DFT results

[PET-OMat-S (machine-learned potential)] IrCoSi4 (No. 166): frequency of the lowest Γ-point optical mode (negative values denote imaginary frequencies) = 58.10 cm⁻¹
[DFT-PBEsol] Ti2TaNbSi4 (No. 47): E_form = -0.51 eV/atom
[GFN1-xTB (tight binding)] 6H-carborundum, +1.2% (11-20) biaxial strain: atomic volume = 11.5 Å³ per atom; vs observed: unstrained SiC (6-layer polytype, P63mc): volume = 10.36 Å³/atom (diffraction)
[DFT (LDA)] Ga3AlO6 (Cm): computed bandgap = 2.65 eV; vs observed: Al0.5Ga1.5O3 (alloy, monoclinic beta, C2/m): band gap = 5.15 eV (film, XPS energy loss onset)
[DFT-PBE] Al5Ga2InN8 (No. 111), -1.5% (001) biaxial strain: atomic volume = 11.3 Å³ per atom
[DFT-PBEsol] B20 manganese silicide: a-axis lattice constant = 4.471 Å, mass density = 6.170 g/cm3, mean nearest-neighbor separation = 2.260 Å; vs observed: a = 4.56 Å, density = 5.82 g/cm³
[DFT-PBE] SnGe2SiO8 (No. 47), uniaxially strained by +1% along [010]: computed minimum direct energy gap = 1.127 eV
[PBE+D3(BJ)] AlB3P4 (No. 187): computed bandgap = 0.71 eV
[r2SCAN+rVV10] InGa2PBi2 (No. 119), -1.5% (001) biaxial strain (remark: doubtful: the average over energy may be far from the value at the Fermi level itself, and can even change the other way): density of electronic states g(E) within roughly 0.2 eV on either side of the Fermi level = 0.104 states/eV per atom
[PBE+D3(BJ)] In3La5 (No. 193) (remark: doubtful: it relaxed to a cell whose proportions differ from the given one's by over 8%): frequency of the lowest Γ-point optical mode (negative values denote imaginary frequencies) = -95.01 cm⁻¹
[DFT-PBEsol] TaLaCa2N4 (No. 119): a-axis lattice constant = 4.702 Å, c-axis lattice parameter = 10.16 Å, mass density = 6.741 g/cm3, mean nearest-neighbor separation = 2.247 Å
[DFT-PBE] Hf3Ag (Pm-3m): atomic volume = 20.8 Å³ per atom
[DFT-PBEsol] α-ZrSi (Pnma): mass density = 5.722 g/cm3, mean nearest-neighbor separation = 2.588 Å, a-axis lattice constant = 6.948 Å, unit-cell edge length b = 3.774 Å, c-axis lattice parameter = 5.281 Å, mean distance d_avg of the 7 nearest atoms from the Zr site = 2.769 Å; vs observed: density = 5.56 g/cm³ (B27 orthorhombic), a = 6.993, b = 3.784, c = 5.3 Å (powder, Debye-Scherrer XRD, on the paper's own axes)
[PBE+D3] InGa3N4 (Pm): computed minimum direct energy gap = 0.875 eV; vs observed: In0.25Ga0.75N (alloy, wurtzite, P63mc): band gap = 2.71 eV (film, spectroscopic ellipsometry)
[vdW-DF-cx] Ta2Nb3C5 (P-6m2): density of electronic states g(E) within roughly 0.2 eV on either side of the Fermi level = 0.792 states/eV per atom
[DFT-PBEsol] W2CoMnO8 (No. 3), uniaxially strained by -2.25% along [001]: net magnetic moment μ = 0.63 μ_B/atom
[DFT-PBEsol] Al4PAs3 (Pmm2): computed bandgap = 1.19 eV
[PET-OMAD-S (machine-learned potential)] lithium osmate (No. 167), +0.75% (0001) biaxial strain: total energy per atom referenced to zero strain = 0.924 meV atom⁻¹, average in-plane normal stress (+ tensile, − compressive) = 2.009 GPa
[DFT-r2SCAN] YbGeP2 (No. 156), constrained to the EuGeP2 lattice: avg. Fermi velocity v_F = 1.955 10⁵ m/s
[DFT-PBEsol] L12 Pd3Sn (Pm-3m): atomic volume = 15.7 Å³ per atom; vs observed: volume = 15.61 Å³/atom (diffraction)
[MACE-MPA-0 (machine-learned potential)] Ru2SrBaO6 (No. 44), -0.8% (001) biaxial strain: atomic volume = 12.9 Å³ per atom
[DFT-PBE] strontium zinc tungstate (No. 14), +0.75% (001) biaxial strain: atomic volume = 13.0 Å³ per atom; vs observed: unstrained Sr2ZnWO6 (P21/c): volume = 12.52 Å³/atom (diffraction)
[PBE+D3(BJ)] W2SSe3 (No. 156), uniaxially strained by -1.5% along [1-100]: low-frequency dielectric constant = 13.0
[HSE06@PBE] chalcopyrite magnesium silicon arsenide: computed bandgap = 1.75 eV; vs observed: band gap = 1.83 eV